First-principles data

cesium calcium iodide (Cs2CaI4) (I4/mmm, #139), (101) slab by r2SCAN+rVV10 → surface energy γ 0.2 J/m^2
orthorhombic iron disulphide(101) by HSE06, with the vacuum from r2SCAN+rVV10 → HSE06 ionization potential 5.61 eV, E_vac − EC (HSE06) 3.39 eV
AgLa3O5 (Pm) by r²SCAN → cell volume per atom 18 Å3/atom
palladium platinum selenide (Pd3PtSe) (Cmcm, #63) by r²SCAN → cell volume per atom 18 Å3/atom
pyrochlore bismuth pyrotitanate by r²SCAN → formation energy from the elements -2.4 eV per atom
thorium aluminum carbide (Th2Al2C3) (Pnnm, #58), (100) slab by r2SCAN+rVV10 → work function Φ 3.5 eV
intermetallic DyMgPd (P-62m, #189) by r²SCAN (remark: 4f moments left out) → net magnetization 0.0 Bohr magnetons per atom
intermetallic Sr3CuAl5 (P-62m, #189) by r²SCAN → maximum local moment m_max 0.08 μB, magnetic polarization J 0.00 T, magnitude of the spin polarisation of the Fermi-level density of states 0.0 %, energy of the lowest non-ferromagnetic order relative to the ferromagnetic state -9 meV per magnetic atom
strontium tin fluoride (Sr2SnF6) (C2/m, #12) by r2SCAN+rVV10 → cell volume per atom 16 Å3/atom
β-trilithium nitride, compare: structure by LDA → LDA equilibrium volume 7.95 Å3/atom, formation energy in the local density approximation -0.577 eV per atom; vs experimental value: Li3N (P6/mmm): volume 11.36 Å³/atom (diffraction), formation enthalpy -166.1 kJ/mol (powder, high-temperature oxide melt drop solution calorimetry)
LaTi3SnSb3 (Fmm2) by r²SCAN → cell volume per atom 23 Å3/atom
Li2BeSiO4 (Pc) by r²SCAN → density ρ 2.72 g/cc, cohesive energy per atom 5.70 eV per atom; vs experimental value: density 2.688 g/cm³ (liberite)
BaIn2SiTe6 (I422, #97) by r2SCAN+rVV10 → cell volume per atom 37 Å3/atom
intermetallic LaAcAl4 (P6/mmm, #191) by r²SCAN → formation energy from the elements -0.5 eV per atom
Mo3N2S6 (Amm2) by r2SCAN+D4 → computed electronic band gap 1.7 eV
Na2ScBr4F (I4/m, #87) by r2SCAN+rVV10 → density ρ 3.20 g/cc, ΔE vs. competing phases 34 meV atom⁻¹, cohesive energy per atom 3.89 eV per atom